According to r2SCAN-L, tetragonal calcium rhodium cobalt phosphide (CaRhCoP₂) in I4̄m2, No. 119 has a net magnetic moment μ of 0.21 μB per atom.

At the OFR2 level, L10 CoPt in P4/mmm (-2.25% biaxial strain in the (001) plane) shows a net magnetic moment μ of 1.10 μB per atom. Measurements on unstrained CoPt (P4/mmm) find a net moment of 1.2 μB/atom.

At the MS1 level, orthorhombic scandium manganese boride (ScMn₂B₆) in Immm, No. 71 (spins alternating (010) planes) shows a net magnetic moment μ of 0.00 μB per atom.

According to HSE06, tetragonal lead praseodymium scandium oxide (PbPr₂Sc₂O₇) in I4/mmm, No. 139 (at 6 GPa) has a net magnetic moment μ of 0.33 μB per atom.

At the r2SCAN level, monoclinic MgMn₂Zn₃S₂Se₄ in Cm, No. 8 (on the lattice of MgZn3Cd2S2Se4) shows a net magnetic moment μ of 0.83 μB per atom.

According to PBEsol, monoclinic HNiOCl in Cm, No. 8 (spins up-up-down) has a net magnetic moment μ of 0.17 μB per atom.

At the rVV10 level, orthorhombic intermetallic V₂Cr₂Al₅ in Immm, No. 71 (-1% biaxial strain in the (001) plane) shows a net magnetic moment μ of 0.19 μB per atom.

According to HSEsol, trigonal manganese bismuth oxide (MnBi₂O₆) in P3̄1m, No. 162 (remark: not the ground state) has a net magnetic moment μ of 0.35 μB per atom.

At the r2SCAN level, monoclinic magnesium chromium nitride (Mg₂CrN₃) in C2/c, No. 15 shows a net magnetic moment μ of 0.17 μB per atom.

According to PBEsol, tetragonal copper manganese hafnium sulfide (Cu₂MnHfS₄) in I4̄2m, No. 121 (+2% biaxial strain in the (010) plane, other dimensions held) has a net magnetic moment μ of 0.00 μB per atom.

According to PBEsol+SOC, tetragonal intermetallic MnFe₅Ga₂ in I4/mmm, No. 139 has a net magnetic moment μ of 1.42 μB per atom.

At the AM05 level, MnCo3 in P63/mmc (+2% biaxial strain in the (0001) plane) shows a net magnetic moment μ of 0.47 μB per atom. In the lab, unstrained Co0.75Mn0.25 (alloy, Fm-3m) shows a saturation moment per atom of 0.5 μB (magnetisation).

At the PBEsol level, tetragonal europium silver silicide (EuAg₂Si₂) in I4/mmm, No. 139 (+1.6% biaxial strain in the (110) plane, other dimensions held) shows a net magnetic moment μ of 1.35 μB per atom.

At the MN15-L level, Co7In in Fm-3m (at 2.5 GPa) shows a net magnetic moment μ of 1.57 μB per atom.

At the PBEsol level, tetragonal rhodium cobalt germanide (Rh₂CoGe) in I4/mmm, No. 139 shows a net magnetic moment μ of 0.53 μB per atom.

According to PBEsol, trigonal intermetallic Ti₂Ru in P3̄m1, No. 164 has a net magnetic moment μ of 0.25 μB per atom.

At the HSE06 level, tetragonal uranium bismuth telluride (UBiTe) in P4/nmm, No. 129 (+2% biaxial strain in the (001) plane) shows a net magnetic moment μ of 0.94 μB per atom. In experiments on unstrained UBiTe (P4/nmm), the saturation moment per atom is 0.7333 μB (single crystal, along c, 2 K, VSM magnetisation against field).

At the r2SCAN level, monoclinic potassium iron selenide (KFeSe₂) in C2/c, No. 15 (-1.5% biaxial strain in the (001) plane) shows a net magnetic moment μ of 0.00 μB per atom.

According to PBEsol, Rh2CoBi in I4/mmm (spins up-up-down) has a net magnetic moment μ of 0.17 μB per atom.

At the rVV10 level, trigonal vanadium tin platinum selenide (VSn₂PtSe₈) in P3m1, No. 156 (+1.6% uniaxial strain along [0001]) shows a net magnetic moment μ of 0.10 μB per atom.

At the BEEF-vdW level, orthorhombic intermetallic LuMnAl in Imma, No. 74 shows a net magnetic moment μ of 0.00 μB per atom.

According to PBEsol+SOC, tetragonal lanthanum cobalt silicide (LaCoSi) in P4/nmm, No. 129 has a net magnetic moment μ of 0.10 μB per atom.

According to HSE06, VMnAl2 in P4/mmm (+3% biaxial strain in the (001) plane) has a net magnetic moment μ of 0.93 μB per atom.

At the r2SCAN level, monoclinic intermetallic Pd₃Fe₇ in C2/m, No. 12 (spins ferromagnetic) shows a net magnetic moment μ of 2.18 μB per atom.